- V<sub>5</sub>MnSi<sub>2</sub> (P-4m2), ε_[001] = +1.5%, uniaxial: r2SCAN lattice constant a 4.600 Å, cell parameter along the c axis 4.704 Å, mass density 6.103 g cm⁻³, average distance from each atom to its closest neighbor 2.380 Å, shortest Mn–X distance (X in the first shell) 2.352 Å, maximum first-shell Mn–neighbour separation r<sub>max</sub> 2.828 Å
- Sc<sub>2</sub>MnAgC (P4/mmm): BLYP magnetization M 0.00 μB per atom
- wurtz-stannite AgCd<sub>2</sub>GaS<sub>4</sub>, ε_[001] = -2.4%, uniaxial: PBEsol+D3(BJ) hole effective mass (harmonic mean over directions) 0.424 m_e
- Hf<sub>3</sub>ZrO<sub>8</sub> (I-42m), (001) plane strained biaxially by +2%, remaining dimensions unchanged: LAK calculated bandgap energy 4.83 eV
- FeCo<sub>3</sub>Pt (P2<sub>1</sub>/m), under 12 GPa pressure: HSE06 (remark: doubtful) spin polarization around the Fermi energy -34.61 %
- CdZn<sub>7</sub>O<sub>8</sub> (P3m1), (11-20) plane strained biaxially by -1%: PBEsol strain energy E<sub>s</sub> 1.398 meV per atom, average in-plane stress (tensile positive) -1.690 GPa
- SnF<sub>2</sub> (P4/nmm), in the PbF<sub>2</sub> lattice: r2SCAN calculated smallest valence-to-conduction band gap at the same k-point 3.487 eV
- Cd<sub>2</sub>Pb<sub>2</sub>Se<sub>3</sub>Te (P3m1), in the Cd<sub>2</sub>Hg<sub>2</sub>Se<sub>3</sub>Te lattice: HSE06 E<sub>onset</sub> (α = 10 μm⁻¹) 2.300 eV, 589 nm reflectivity 29.81 %, refractive index at 589 nm 3.404, extinction coefficient k at 589 nm 0.048, refractive index at 193 nm 1.830, extinction coefficient k at 193 nm 2.199
- TlRbK<sub>2</sub>Cl<sub>4</sub> (P2/m): r2SCAN E<sub>onset</sub> (α = 10 μm⁻¹) 4.950 eV, 589 nm reflectivity 7.156 %, refractive index at 589 nm 1.730, extinction coefficient k at 589 nm 0.000, refractive index at 193 nm 1.874, extinction coefficient k at 193 nm 0.924
- C<sub>22</sub>F<sub>14</sub> (C2/m), under 4 GPa pressure: LDA calculated smallest valence-to-conduction band gap at the same k-point 1.901 eV; vs expt.: C22F14 (P21/c): optical gap = 1.78 eV (film, spectroscopic ellipsometry)
- MnTe (I-4m2): PBEsol largest atomic spin magnetic moment 4.118 μB; vs expt.: MnTe (P63/mmc): ordered moment = 4.35 μB (single crystal, for Mn, single-crystal neutron diffraction at 90 K)
- KCO2H (Cmcm), +2% biaxial strain in the (100) plane, other dimensions held: r2SCAN calculated smallest valence-to-conduction band gap at the same k-point 4.760 eV
- orthorhombic CsPbBr3 (Pnma), -2.4% uniaxial strain along [010]: SOGGA11-X calculated bandgap energy 5.42 eV
- CuCl (F-43m), in the CuBr lattice: r²SCAN+rVV10 calculated bandgap energy 0.63 eV; vs expt.: unstrained CuCl (zincblende, F-43m): band gap = 3.43 eV (4.2 K, direct)
- La2Rh4FeAs3 (P-4m2): PBEsol S-wave velocity of the polycrystalline material 2.601 km/s, Debye temperature Θ<sub>D</sub> from the average sound velocity 332.7 K
- FePt<sub>3</sub>Ni<sub>3</sub> (R3m): PET-OMat-S (machine-learned potential) lowest optical phonon frequency at Γ (imaginary shown as negative) 40.11 cm-1
- Tm<sub>2</sub>PdPtBi<sub>2</sub> (P-4m2), in the Tm<sub>2</sub>PdPtSb<sub>2</sub> lattice: r2SCAN magnetization M 0.58 μB per atom
- C<sub>4</sub>H<sub>12</sub>Ge (Pnma), in the C<sub>4</sub>H<sub>12</sub>Si lattice: r²SCAN+D3(BJ) average distance from each atom to its closest neighbor 1.140 Å, average of the 4 shortest interatomic distances from the Ge site 1.951 Å
- RhNi<sub>6</sub>AgAl<sub>8</sub> (Cmmm): optB88-vdW density of states within about 0.4 eV of the Fermi energy 0.395 states/eV per atom
- Pd<sub>6</sub>AuCu<sub>2</sub>Sn<sub>3</sub> (Pmmm), (010) plane strained biaxially by -1.5%: SevenNet-0 (machine-learned potential) strain energy E<sub>s</sub> 3.099 meV per atom, average in-plane stress (tensile positive) -2.099 GPa
- Mo<sub>2</sub>Re<sub>2</sub>S<sub>7</sub>Se (P3m1), under 1.5 GPa pressure: r²SCAN+D3(BJ) change in cell volume -3.169 %
- C<sub>10</sub>H<sub>16</sub>N<sub>2</sub>O<sub>2</sub> (P-1), under 0.5 GPa pressure: rVV10 (remark: doubtful: the cell isn't fully relaxed) volume 7.8 Å³ per atom; vs expt.: C10H16N2O2 (P-1) at ambient pressure: volume = 8.25 Å³/atom (150 K, diffraction)
- AgCo4 (I4/m), -3% biaxial strain in the (001) plane: PBEsol volume 11.4 Å³ per atom
- stannite Cu<sub>2</sub>HgGeS<sub>4</sub>, (110) plane strained biaxially by -3%, remaining dimensions unchanged: HISS calculated bandgap energy 1.73 eV; vs expt.: unstrained Cu2HgGeS4 (high-temperature orthorhombic, Pmn21): band gap = 1.6 eV
- Ni<sub>3</sub>Te<sub>4</sub> (R-3m), under 15 GPa pressure: r2SCAN lattice constant a 3.632 Å, cell parameter along the c axis 32.64 Å, mass density 9.170 g cm⁻³, average distance from each atom to its closest neighbor 2.508 Å, shortest Te–X distance (X in the first shell) 2.470 Å, maximum first-shell Te–neighbour separation r<sub>max</sub> 2.579 Å
- Cd<sub>6</sub>S<sub>2</sub>Se<sub>3</sub>Te (Pm), ε_[001] = +1.6%, uniaxial: r2SCAN hole effective mass (harmonic mean over directions) 0.304 m_e, strain energy E<sub>s</sub> 1.205 meV per atom, uniaxial stress σ (positive in tension) 0.989 GPa
- Cs<sub>3</sub>Tl<sub>2</sub>GaO<sub>6</sub> (C2/m): r2SCAN (remark: doubtful) hole effective mass (harmonic mean over directions) 1.807 m_e
- Ba<sub>2</sub>SrCaS<sub>4</sub> (P-1): HSE06 mass density 3.773 g cm⁻³, average distance from each atom to its closest neighbor 3.031 Å, lattice constant a 8.703 Å, unit cell dimension b 8.707 Å, cell parameter along the c axis 8.709 Å
- TiPtAu7 (Imm2): LDA (remark: doubtful: it includes the strain energy of another functional's geometry) E<sub>form</sub> -0.12 eV per atom
- Ta<sub>4</sub>CoFe<sub>3</sub> (P4/mmm): r2SCAN volume 14.4 Å³ per atom
- Ta6NbWC4N4 (Fmm2), +2% uniaxial strain along [010]: r2SCAN volume 11.1 Å³ per atom
- Sc<sub>3</sub>S<sub>4</sub> (I-43d): PBEsol mass density 3.685 g cm⁻³, average distance from each atom to its closest neighbor 2.573 Å, lattice constant a 7.799 Å, average of the 8 shortest interatomic distances from the Sc site 2.704 Å